Calculated properties

formula & space group & system & theory & remark & result & expt. \\
\hline
rhombohedral ordered MnHf0.5Ti0.5O3 & R3 & - & PBEsol & - & ρ 6.439 g cm⁻³; average nearest-neighbor distance 1.981 Å; a 5.219 Å; lattice constant c 14.18 Å; average nearest-neighbor distance at the 6-coordinate Hf site 2.079 Å & - \\
orthorhombic ZrMoNi6 & Pmm2 & - & EAM (force field) & - & mean atomic volume 12.2 A^3/atom & - \\
monoclinic Ti5NbN6 & C2/m & under biaxial strain of +1.5% in the (001) plane & CHGNet 0.3.0 (machine-learned potential) & - & strain-induced change in total energy 4.084 meV per atom; average of the two in-plane principal stresses (tension taken as positive) 4.400 GPa & - \\
WSeTe & - & 2D form & HSE06 & - & calculated Eg^dir 1.737 eV & - \\
monoclinic MoVAs3 & C2/m & - & PBE & - & maximum local spin moment 0.000 μ_B & - \\
tetragonal MoGeSi & P4/mmm & under biaxial strain of +1.5% in the (001) plane & PBEsol & - & DOS near EF (about ±0.2 eV) 0.135 states/eV per atom; strain-induced change in total energy 8.200 meV per atom; average of the two in-plane principal stresses (tension taken as positive) 6.402 GPa & - \\
hexagonal LuV6Si6 & P6/mmm & - & PBE & - & formation energy per atom -0.51 eV/atom & - \\
tetragonal SiO2 & I4/mmm & under biaxial strain of +1.5% in the (001) plane & r2SCAN & - & mean atomic volume 17.7 A^3/atom & unstrained SiO2 (P3221): volume = 12.56 Å³/atom (diffraction) \\
monoclinic K2V4O9 & C2/m & - & PBE+U & - & mean atomic volume 13.6 A^3/atom & - \\
trigonal Ga2AlN3 & P3m1 & P3m1-type order, 17% pairs of dissimilar atoms & PET-OMat-S (machine-learned potential) & - & formation energy per atom -0.83 eV/atom & - \\
rock-salt CsCl & Fm-3m & - & PBE & - & mean atomic volume 45.0 A^3/atom & volume = 43.24 Å³/atom (diffraction) \\
vacancy-ordered double perovskite Cs2PdI6 & - & - & WC & doubtful & shear modulus (VRH average) 3.78 GPa; Young's modulus E in the Hill approximation 10.51 GPa; single-crystal elastic constant C11 16.47 GPa; single-crystal elastic constant C12 15.38 GPa; single-crystal elastic constant C44 10.16 GPa; polycrystalline Poisson's ratio ν (Hill average) 0.389 & - \\
cubic W2Ni & Fm-3m & - & PET-OMat-S (machine-learned potential) & - & formation energy per atom 0.77 eV/atom & - \\
LaFeO3 & R-3c & spins alternating (0001) planes & PBEsol & - & mean atomic volume 11.8 A^3/atom & LaFeO3 (Pnma): volume = 12.14 Å³/atom (275 K, diffraction) \\
orthorhombic Eu3Ag8B6 & Fmmm & - & PBE+U & - & formation energy per atom 0.34 eV/atom & - \\
orthorhombic ordered W0.5Mo0.5Se3 & Amm2 & - & rVV10 & - & formation energy per atom 0.02 eV/atom & - \\
hexagonal CdSe & - & ε_biax = +2.4% in the (0001) plane, all other strains zero & PBE & - & mh* (harmonic average over directions) 0.146 m_0; strain-induced change in total energy 9.421 meV per atom; average of the two in-plane principal stresses (tension taken as positive) 2.235 GPa & unstrained CdSe (P63mc): hole mass = 0.6 m_e \\
cubic NbNiSi & F-43m & - & rev-vdW-DF2 & doubtful: it includes the strain energy of another functional's geometry & formation energy per atom -0.35 eV/atom & - \\
hexagonal NiPt & P-6m2 & +3.6% uniaxial deformation along [0001] & PBEsol & - & avg. transverse strain εT -0.964 % & - \\
Pb2HfTiO6 & Pmm2 & -1% biaxial strain in the (001) plane & PBE & - & calculated Eg^dir 2.422 eV & - \\
monoclinic Ag2Ni3Sn2 & C2/m & -1.5% uniaxial deformation along [010] & PET-OMat-S (machine-learned potential) & - & mean atomic volume 17.4 A^3/atom & - \\
Heusler Cu2NiSn & - & - & PBEsol & - & formation energy per atom 0.00 eV/atom & Cu2NiSn (alloy, Fm-3m): formation enthalpy = -56.39 kJ/mol (298 K, tin solution drop calorimetry) \\
monoclinic Na3AgFeO3 & Cc & - & r2SCAN & - & maximum local spin moment 3.550 μ_B & - \\
hexagonal MoCoCdAl9 & P-6m2 & - & PET-OMat-S (machine-learned potential) & without LO-TO splitting & maximum zone-center phonon frequency (no LO-TO splitting) 386 1/cm & - \\
hexagonal TaVN2 & P-6m2 & - & MACE-MPA-0 (machine-learned potential) & - & formation energy per atom -0.95 eV/atom & - \\
hexagonal LiVNI & P-6m2 & - & PBE+D3(BJ) & doubtful & DOS near EF (about ±0.2 eV) 0.785 states/eV per atom & - \\
tetragonal ZnSnO2 & P4mm & - & LDA & - & effective mass of electrons 0.47 m_0 & - \\
Re2FeCu & Pmm2 & -3.6% uniaxial strain along [001] & vdW-DF-cx & - & total magnetic moment per atom 0.33 μB per atom & - \\
B2 RuAl & Pm-3m & +1.2% uniaxial strain along [001] & PBE & - & ρ 7.814 g cm⁻³; average nearest-neighbor distance 2.605 Å; shortest Ru nearest-neighbour distance 2.605 Å; longest center-to-vertex distance in the Ru coordination polyhedron 2.605 Å; avg. transverse strain εT -0.372 % & unstrained RuAl (B2, Pm-3m): density = 7.95 g/cm³ \\
Ba2HgB2O6 & R-3m & - & SevenNet-l3i5+D3(BJ) (machine-learned potential) & - & single-crystal elastic constant C11 157.6 GPa; single-crystal elastic constant C12 115.9 GPa; single-crystal elastic constant C13 54.52 GPa; single-crystal elastic constant C33 87.72 GPa; single-crystal elastic constant C44 -4.70 GPa & - \\
Ga3AlSb2As2 & P3m1 & - & SCAN & - & calculated band gap 0.00 eV & - \\
rhombohedral Sc2RuFeO6 & R3 & - & CHGNet 0.3.0 (machine-learned potential) & without LO-TO splitting & maximum zone-center phonon frequency (no LO-TO splitting) 482 1/cm & - \\